Q: What does HSE give for TiHfNiAu [P4mm]?
A: The calculated band gap is 0.00 eV.

Q: What does MVS give for WAlO4 [C2/m] (+2% biaxial strain in the (001) plane, other dimensions held)?
A: The calculated Eg^dir is 1.741 eV.

Task: estimate the r2SCAN+rVV10 result for HfSnS4 [C2/c].
Answer: cell volume per atom 23.0 A^3/atom

Q: What does HSE give for In2Al2AsN3 [P3m1]?
A: The N(E) within ~0.2 eV of EF is 0.105 states/eV per atom.

Q: What does PBEsol+D3 give for BaSnS3 [R-3c]?
A: The lowest zone-centre optic mode frequency (negative when imaginary) is -39.51 1/cm.

In the lab, ZnSe (F-43m) shows a highest zone-centre phonon of 205 cm⁻¹ (zinc blende, powder, 300 K, Raman scattering).
Q: What does SOGGA give for zinc-blende ZnSe (remark: without LO-TO splitting)?
A: The highest optical phonon frequency at Γ is 214 1/cm.

Task: estimate the GGA-PBEsol result for InSc2Hf [P4/mmm].
Answer: elastic stiffness coefficient c13 70.01 GPa, elastic stiffness coefficient c33 100.7 GPa, elastic stiffness coefficient c44 80.31 GPa, orientationally averaged unscreened plasma frequency 3.790 eV, ωp (basal plane) 4.241 eV and free-carrier plasma energy in the c direction 2.670 eV

Q: What does r²SCAN give for V2Mn3 [I4/mmm] (remark: doubtful: a missing or small moment may come from starting with too little spin, or none; without LO-TO splitting)?
A: The highest optical phonon frequency at Γ is 345 1/cm.

Q: What does r2SCANh give for BaAgAsO4 [Cmcm]?
A: The calculated Eg^dir is 3.708 eV.

Task: estimate the r²SCAN result for MgCdHg2Te4 [Cm].
Answer: a-axis length 15.30 angstrom, cell parameter along the b axis 4.638 angstrom, unit-cell parameter c 8.016 angstrom, density 6.218 g/cc, average nearest-neighbor distance ⟨dNN⟩ 2.821 angstrom and lattice parameter β (conventional cell) 100.1 degrees

Task: estimate the HSE result for Ba2HFCl2 [P-4m2] (remark: doubtful: it includes the strain energy of another functional's geometry).
Answer: E_form -2.59 eV atom⁻¹

Experimentally, YTaO4 (P2/c) has a volume of 12.21 Å³/atom (diffraction).
Q: What does HSE03 give for M-yttrium orthotantalate?
A: The cell volume per atom is 12.2 A^3/atom.